DFT results

Calculations on an As dopant on a Sb site in Ga4P3Sb in Amm2 (1 in every 4 substituted) with HSE06 yield a computed widest band gap in the vicinity of the Fermi level of 1.169 eV and a computed occupied-unoccupied gap of 1.169 eV.
Calculations on scheelite-type rubidium perrhenate with HLE16 yield a computed widest band gap in the vicinity of the Fermi level of 3.956 eV and a computed occupied-unoccupied gap of 3.956 eV.
With LDA, we obtain for a neutral Li vacancy defect in RbLiBr2 in Immm (supercell of 40 atoms) a computed widest band gap in the vicinity of the Fermi level of 3.562 eV and a computed occupied-unoccupied gap of 0.348 eV.
When undoped CuTa2O6 (phase not stated) is measured, the band gap is 2.4 eV. With HSE06, we obtain for Li substituting for Cu (site 2 of 2) in CuTa2O6 in Immm (1 in 4) (remark: doubtful) a computed widest band gap in the vicinity of the Fermi level of 1.718 eV.
Measurements on undoped TeO3 (R-3c) find an optical gap of 3.1 eV (at an unstated temperature, by diffuse reflectance). Calculations on a Ga dopant on a Te site in tellurium(VI) oxide in R-3c (1 in every 8 substituted) with HSE06 yield a computed widest band gap in the vicinity of the Fermi level of 1.464 eV, a computed occupied-unoccupied gap of 0.000 eV, a total magnetization of the cell of 3 μB and a largest single-site spin moment (m_max) of 0.439 μB.
Calculations on Sn substituting for Bi in FeBi2HfO6 in P21/c (1 in 8) with HSE06 (remark: doubtful: the result may owe much to the strain of another method's geometry) yield a computed widest band gap in the vicinity of the Fermi level of 0.827 eV and a computed occupied-unoccupied gap of 0.431 eV.
Calculations on a neutral S vacancy defect (2-fold site) in PtGeS2Se in C2/m (supercell of 30 atoms) with rVV10 yield a computed widest band gap in the vicinity of the Fermi level of 0.320 eV and a computed occupied-unoccupied gap of 0.037 eV.
With r²SCAN, we obtain for a P dopant on an As site in AgIn3As2S2 in P-4m2 (1 in every 8 substituted) a computed widest band gap in the vicinity of the Fermi level of 0.236 eV and a computed occupied-unoccupied gap of 0.236 eV.
Calculations on the neutral S self-interstitial in TiSn3S6Se2 in P-3m1 (supercell of 36 atoms) with HSE06+D3(BJ) yield a computed widest band gap in the vicinity of the Fermi level of 0.792 eV and a computed occupied-unoccupied gap of 0.792 eV.
Calculations on a Cl dopant on a S site in AgInGeS4 in I-4 (1 in every 20 substituted) with PBEsol (remark: doubtful) yield a computed widest band gap in the vicinity of the Fermi level of 0.772 eV.
With revPBE0, we obtain for In7AlAs8 in Pmm2 a computed widest band gap in the vicinity of the Fermi level of 1.208 eV and a computed occupied-unoccupied gap of 1.208 eV.
With HSE06, we obtain for AgCd2InS4 in Cm a computed widest band gap in the vicinity of the Fermi level of 1.263 eV and a computed occupied-unoccupied gap of 1.263 eV.
As measured, undoped HfO2 (monoclinic, P21/c) has a band gap of 5.7 eV. Calculations on a Fe dopant on a Hf site in hafnium(IV) oxide in P42/nmc (with 25% iron) with HSE06 yield a computed widest band gap in the vicinity of the Fermi level of 1.824 eV, a computed occupied-unoccupied gap of 1.824 eV, a total magnetization of the cell of 4 μB and a largest single-site spin moment (m_max) of 3.365 μB.
Calculations on H2Cu3O2F4 in P21/c with HSE06 (remark: not the ground state) yield a computed widest band gap in the vicinity of the Fermi level of 4.197 eV, a computed occupied-unoccupied gap of 4.197 eV and a largest single-site spin moment (m_max) of 0.798 μB.
With r²SCAN+rVV10, we obtain for a Cu dopant on a Si site in β-distrontium silicate (1 in every 4 substituted) a computed widest band gap in the vicinity of the Fermi level of 3.631 eV and a computed occupied-unoccupied gap of 0.976 eV.
Calculations on Ti substituting for In in Y2ScInN4 in Pmm2 (1 in 4) with LDA yield a computed widest band gap in the vicinity of the Fermi level of 0.478 eV and a computed occupied-unoccupied gap of 0.000 eV.